Simulation summary

| formula | space group | system | measured | theory | remark | result |
|---|---|---|---|---|---|---|
| Hf3ZrSn2 | P-4m2 | -0.5% biaxial strain in the (001) plane | - | r2SCAN | - | strain perpendicular to the (001) plane 0.397 % |
| In$_2$Te (indium telluride) | P$\bar{3}$m1 | - | - | LDA | doubtful | ⟨v$_F$⟩ 8.773 10⁵ m/s |
| Cu2InGaS4 | I-4 | +3.6% shear strain between [001] and [110] | - | HSE06 | - | calculated smallest valence-to-conduction band gap at the same k-point 1.661 eV; strain energy per atom 3.636 meV per atom; shear stress σ$_s$ 1.596 GPa |
| K6Zn3O | C2/m | - | - | PBEsol | without LO-TO splitting | highest phonon wavenumber at q = 0 (without LO–TO splitting) 276 cm-1 |
| Heusler TaCo$_2$Al | - | uniaxially strained by -2.25% along [110] | - | r2SCAN | - | atomic volume 12.8 Å^3/atom |
| intermetallic Zr$_2$CoNi | P2$_1$/m | biaxially strained by -0.5% in the (001) plane | - | MACE-MPA-0 (machine-learned potential) | - | strain energy per atom 0.337 meV per atom; mean in-plane stress σ$_∥$ (positive = tensile) -0.663 GPa |
| ordered CdS$_{0.2}$Te$_{0.8}$ | R3m | +1.6% [1$\bar{1}$00] uniaxial strain, lateral dimensions fixed | - | HSE06 | - | calculated smallest valence-to-conduction band gap at the same k-point 1.100 eV; strain energy per atom 1.713 meV per atom; uniaxial stress σ (positive in tension) 1.021 GPa |
| calcite-type MgCO$_3$ | - | - | highest zone-centre phonon 1446 cm⁻¹ (single crystal, Raman) | r2SCAN | without LO-TO splitting | highest phonon wavenumber at q = 0 (without LO–TO splitting) 1460 cm-1 |
| intermetallic ZrNiAuAl | P$\bar{3}$m1 | - | - | PET-OMat-S (machine-learned potential) | - | formation energy -0.61 eV per atom |
| intermetallic SrIr$_2$Zn | R$\bar{3}$m | - | - | SevenNet-l3i5 (machine-learned potential) | - | atomic volume 22.6 Å^3/atom |
| Hf2MoPd | P4/mmm | - | - | HSE06 | - | N(E) within ~0.2 eV of E$_F$ 0.519 states/eV per atom; ⟨v$_F$⟩ 5.211 10⁵ m/s; Voigt–Reuss–Hill shear modulus 55.46 GPa; Hill-averaged Young's modulus 149.0 GPa; C$_{11}$ 264.4 GPa; C$_{12}$ 126.5 GPa |
| La$_4$Cu$_4$O$_4$SSe$_3$ | P4mm | - | - | r2SCAN | - | minimum optical phonon frequency ω$_{min}$ at the Γ point (imaginary modes negative) 62.67 cm-1 |